First-principles data

We ran r²SCAN+rVV10 on CsHf3Sn2Bi3 [#191] and found that its bulk elastic modulus is 40 GPa.
When ZrTe2 [#186] is calculated with r²SCAN+D4, the bulk elastic modulus is 23 GPa.
When Nd2IrAg [#11] is calculated with r²SCAN, the bulk elastic modulus is 77 GPa.
Experiment gives SnSe (Pnma) a bulk modulus of 31 GPa (isothermal). When NaCl-type SnSe is calculated with PBEsol, the bulk elastic modulus is 56 GPa.
We ran r²SCAN+rVV10 on Ga2AlS4 [#194] and found that its bulk elastic modulus is 40 GPa.
We ran r²SCAN on TiTaVCo3Ge2Bi [#8] and found that its bulk elastic modulus is 171 GPa.
We ran r²SCAN on Ir7Be4Si3 [R-3m] and found that its bulk elastic modulus is 291 GPa.
We ran r²SCAN on Hf9Si8N16 [#162] and found that its bulk elastic modulus is 172 GPa.
When In2Ru2O7 [Fd-3m] is calculated with r²SCAN+rVV10, the bulk elastic modulus is 217 GPa.
When Tb2ScNi2 [#148] is calculated with r²SCAN, the bulk elastic modulus is 68 GPa.
When TiNF [#123] is calculated with r²SCAN+rVV10, the bulk elastic modulus is 226 GPa.
We ran r²SCAN on Hf2Zr4Pb2SnC4 [#187] and found that its bulk elastic modulus is 116 GPa.